Simulation summary

| Compound | Space group | Case | Method | Remark | Result | measured |
|---|---|---|---|---|---|---|
| orthorhombic Ag$_2$S (silver(I) sulfide) | Cmcm | (001) biaxial strain, ε = -0.5% | DFT-PBEsol | - | cell length a 4.643 Å; unit-cell parameter b 6.886 Å; unit cell dimension c 7.243 Å; volumetric mass density 7.107 g/cm3; average nearest-neighbor distance 2.418 Å; smallest first-neighbour distance of silver 2.396 Å | unstrained Ag2S (argentite): density = 7.04 g/cm³ (given as specific gravity, natural mineral) |
| monoclinic ZnGeN$_2$ (zinc germanium dinitride) | P2$_1$/c | -1% uniaxial deformation along [100] | DFT-PBE | - | cell length a 5.499 Å; unit-cell parameter b 6.473 Å; unit cell dimension c 5.538 Å; volumetric mass density 5.596 g/cm3; average nearest-neighbor distance 1.909 Å; smallest first-neighbour distance of zinc 2.002 Å | - |
| rhombohedral Ni$_4$GeSi$_3$ | R3 | (11$\bar{2}$0) biaxial strain, ε = -1% | DFT-PBEsol | - | cell length a 6.330 Å; unit cell dimension c 7.818 Å; volumetric mass density 7.118 g/cm3; average nearest-neighbor distance 2.353 Å; smallest first-neighbour distance of silicon 2.324 Å; maximum first-shell bond length around silicon 2.827 Å | - |
| orthorhombic Ta$_2$NbSi$_6$ | C222 | - | DFT-PBE | - | cell length a 4.807 Å; unit-cell parameter b 8.329 Å; unit cell dimension c 6.600 Å; volumetric mass density 7.834 g/cm3; average nearest-neighbor distance 2.583 Å; smallest first-neighbour distance of niobium 2.614 Å | - |
| orthorhombic GeC (germanium carbide) | Imm2 | - | r²SCAN+D3(BJ) | - | cell length a 3.226 Å; unit cell dimension c 5.612 Å; volumetric mass density 4.635 g/cm3; average nearest-neighbor distance 1.753 Å; shortest Ge nearest-neighbor distance 1.868 Å | - |
| monoclinic Y$_2$Sc$_3$N$_5$ | C2/m | (001) biaxial strain, ε = -0.75% | DFT-PBE | - | cell length a 10.88 Å; unit-cell parameter b 3.273 Å; unit cell dimension c 8.101 Å; volumetric mass density 5.039 g/cm3; average nearest-neighbor distance 2.274 Å; smallest first-neighbour distance of scandium 2.245 Å | - |
| Ge3SiO8 | C2/m | - | DFT-PBEsol | - | cell length a 8.719 Å; unit-cell parameter b 5.669 Å; unit cell dimension c 4.375 Å; volumetric mass density 5.743 g/cm3; average nearest-neighbor distance 1.826 Å; ∠(a, c) of the conventional cell 90.19 ° | - |
| HfTiNb2C2N2 | P3m1 | +1% uniaxial strain along [11-20] | DFT-r2SCAN | - | cell length a 3.074 Å; unit cell dimension c 10.68 Å; volumetric mass density 8.761 g/cm3; average nearest-neighbor distance 2.196 Å; smallest first-neighbour distance of hafnium 2.230 Å; maximum first-shell bond length around hafnium 2.283 Å | - |
| tetragonal Ti$_2$Pt$_2$GeSi | P$\bar{4}$m2 | - | DFT-PBEsol | - | cell length a 4.155 Å; unit cell dimension c 5.883 Å; volumetric mass density 9.589 g/cm3; average nearest-neighbor distance 2.538 Å; smallest first-neighbour distance of platinum 2.522 Å; maximum first-shell bond length around platinum 2.570 Å | - |
| tetragonal TiS$_2$ (titanium(IV) sulfide) | I$\bar{4}$2d | - | DFT-PBEsol | - | cell length a 5.405 Å; unit cell dimension c 9.958 Å; volumetric mass density 2.557 g/cm3; average nearest-neighbor distance 2.259 Å; smallest first-neighbour distance of titanium 2.259 Å; maximum first-shell bond length around titanium 2.259 Å | TiS2 (C6, P-3m1): density = 3.27 g/cm³ |
| rhombohedral Sc$_4$AlN$_5$ | R$\bar{3}$m | +2.4% uniaxial deformation along [0001] | DFT-PBEsol | - | cell length a 3.101 Å; unit cell dimension c 38.87 Å; volumetric mass density 4.261 g/cm3; average nearest-neighbor distance 2.200 Å; smallest first-neighbour distance of nitrogen 2.128 Å; maximum first-shell bond length around nitrogen 2.232 Å | - |
| Cd3ZnSe4 | Cm | - | DFT-PBEsol | - | cell length a 15.64 Å; unit-cell parameter b 4.215 Å; unit cell dimension c 7.319 Å; volumetric mass density 5.586 g/cm3; average nearest-neighbor distance 2.541 Å; ∠(a, c) of the conventional cell 117.7 ° | - |
| FeSe | P4/nmm | - | rev-vdW-DF2 | doubtful | cell length a 3.642 Å; unit cell dimension c 5.470 Å; volumetric mass density 6.170 g/cm3; average nearest-neighbor distance 2.300 Å; smallest first-neighbour distance of selenium 2.300 Å; maximum first-shell bond length around selenium 2.300 Å | a = 3.775, c = 5.527 Å (B10), density = 6.7 g/cm³ (300 K) |
| orthorhombic WTiO$_4$ | Cmmm | (100) biaxial strain, ε = -3% | DFT-PBE | - | cell length a 6.762 Å; unit-cell parameter b 6.718 Å; unit cell dimension c 2.789 Å; volumetric mass density 7.752 g/cm3; average nearest-neighbor distance 1.950 Å; smallest first-neighbour distance of oxygen 1.931 Å | - |
| tetragonal Cu$_2$PbNP | P4/mmm | under 4 GPa pressure | DFT-PBE | - | cell length a 3.870 Å; unit cell dimension c 5.218 Å; volumetric mass density 8.059 g/cm3; average nearest-neighbor distance 2.230 Å; smallest first-neighbour distance of copper 1.935 Å; maximum first-shell bond length around copper 1.935 Å | - |
| tetragonal IrCuAl$_2$ | P4/mmm | under 8 GPa pressure | DFT-PBEsol | - | cell length a 2.931 Å; unit cell dimension c 5.880 Å; volumetric mass density 10.19 g/cm3; average nearest-neighbor distance 2.529 Å; smallest first-neighbour distance of iridium 2.564 Å; maximum first-shell bond length around iridium 2.564 Å | - |
| Bi$_3$SbSe$_6$ | - | sheet, uniaxially strained in-plane by -1%, normal to a shortest lattice vector | DFT-PBEsol | - | cell length a 4.095 Å; unit-cell parameter b 7.009 Å; average nearest-neighbor distance 2.843 Å; thickness excluding van der Waals radii 6.994 Å; smallest first-neighbour distance of selenium 2.728 Å; maximum first-shell bond length around selenium 3.070 Å | - |
| RuFeNiAl | F-43m | +1.6% uniaxial strain along [111] | DFT-PBE | - | cell length a 5.898 Å; volumetric mass density 7.857 g/cm3; average nearest-neighbor distance 2.541 Å; smallest first-neighbour distance of aluminum 2.539 Å; maximum first-shell bond length around aluminum 2.596 Å; average lateral strain -0.376 % | - |
| trigonal HfZr$_2$N$_3$ | P$\bar{3}$m1 | +2.25% uniaxial deformation along [0001] | DFT-PBE | - | cell length a 3.212 Å; unit cell dimension c 8.120 Å; volumetric mass density 9.221 g/cm3; average nearest-neighbor distance 2.277 Å; smallest first-neighbour distance of zirconium 2.294 Å; maximum first-shell bond length around zirconium 2.334 Å | - |
| monoclinic GeSi$_2$N$_4$ | P2$_1$/m | (001) biaxial strain, ε = +1.6% | DFT-PBE | - | cell length a 7.938 Å; unit-cell parameter b 3.042 Å; unit cell dimension c 7.810 Å; volumetric mass density 3.771 g/cm3; average nearest-neighbor distance 1.769 Å; smallest first-neighbour distance of germanium 1.848 Å | - |
| orthorhombic CoCu | Pmm2 | - | DFT-PBEsol | - | cell length a 2.473 Å; unit-cell parameter b 3.552 Å; unit cell dimension c 7.474 Å; volumetric mass density 9.296 g/cm3; average nearest-neighbor distance 2.452 Å; smallest first-neighbour distance of copper 2.428 Å | - |
| Bi$_2$Se$_3$ (bismuth triselenide) | - | sheet | DFT-PBE | - | cell length a 4.185 Å; average nearest-neighbor distance 2.923 Å; thickness excluding van der Waals radii 7.030 Å | - |
| cubic PbZrO3 | Pm-3m | - | DFT-PBEsol | - | cell length a 4.143 Å; volumetric mass density 8.089 g/cm3; average nearest-neighbor distance 2.243 Å | a = 4.15 Å (cubic, 573 K), density = 7.9826 g/cm³ (cubic perovskite, 520 K, X-ray density from lattice constant) |
| trigonal InGaP$_2$ | P3m1 | - | DFT-PBEsol | - | cell length a 3.988 Å; unit cell dimension c 13.20 Å; volumetric mass density 4.503 g/cm3; average nearest-neighbor distance 2.420 Å; smallest first-neighbour distance of phosphorus 2.357 Å; maximum first-shell bond length around phosphorus 2.547 Å | - |
| B5AlN6 | R3 | +1% uniaxial strain along [0001] | DFT-PBE | - | cell length a 4.608 Å; unit cell dimension c 13.18 Å; volumetric mass density 3.393 g/cm3; average nearest-neighbor distance 1.598 Å; smallest first-neighbour distance of aluminum 1.814 Å; maximum first-shell bond length around aluminum 1.819 Å | - |
| MoRh | R-3m | +1% biaxial strain in the (0001) plane | DFT-PBEsol | - | cell length a 2.748 Å; unit cell dimension c 13.36 Å; volumetric mass density 11.34 g/cm3; average nearest-neighbor distance 2.734 Å; smallest first-neighbour distance of rhodium 2.734 Å; maximum first-shell bond length around rhodium 2.748 Å | - |
| rhombohedral NaMo$_6$Se$_8$ | R$\bar{3}$ | (0001) biaxial strain, ε = +1.2% | DFT-PBEsol | - | cell length a 9.588 Å; unit cell dimension c 11.65 Å; volumetric mass density 6.607 g/cm3; average nearest-neighbor distance 2.536 Å; smallest first-neighbour distance of molybdenum 2.507 Å; maximum first-shell bond length around molybdenum 2.733 Å | unstrained NaMo6Se8 (R-3): a = 9.572, c = 11.716 Å (300 K, diffraction) |
| rhombohedral NiSe (nickel(II) selenide) | R3m | - | DFT-PBEsol | - | cell length a 9.838 Å; unit cell dimension c 3.291 Å; volumetric mass density 7.458 g/cm3; average nearest-neighbor distance 2.341 Å | a = 10.01, c = 3.28 Å (X-ray diffraction), density = 7.114 g/cm³ (γ, millerite type, powder, X-ray) |
| monoclinic Ga$_4$Al$_4$N$_7$As | Pm | under 4.5 GPa pressure | DFT-PBE | - | cell length a 5.635 Å; unit-cell parameter b 3.212 Å; unit cell dimension c 10.87 Å; volumetric mass density 4.794 g/cm3; average nearest-neighbor distance 1.943 Å; smallest first-neighbour distance of arsenic 2.252 Å | - |
| trigonal Ga$_3$AlN$_4$ | P3m1 | under 20 GPa pressure | DFT-PBEsol | - | cell length a 3.074 Å; unit cell dimension c 9.985 Å; volumetric mass density 5.937 g/cm3; average nearest-neighbor distance 1.870 Å; smallest first-neighbour distance of aluminum 1.843 Å; maximum first-shell bond length around aluminum 1.859 Å | - |
| orthorhombic Ga$_2$BAs$_3$ | Imm2 | (010) biaxial strain, ε = -2% | DFT-PBE | - | cell length a 3.744 Å; unit-cell parameter b 11.64 Å; unit cell dimension c 5.402 Å; volumetric mass density 5.291 g/cm3; average nearest-neighbor distance 2.216 Å; smallest first-neighbour distance of arsenic 2.088 Å | - |
| galena (lead sulphide) | - | under 1 GPa pressure | DFT-r2SCAN | - | cell length a 5.942 Å; volumetric mass density 7.576 g/cm3; average nearest-neighbor distance 2.971 Å; smallest first-neighbour distance of lead 2.971 Å; maximum first-shell bond length around lead 2.971 Å; ΔV/V -1.647 % | PbS (cubic, Fm-3m) at ambient pressure: a = 5.936 Å (299 K), density = 7.5 g/cm³ |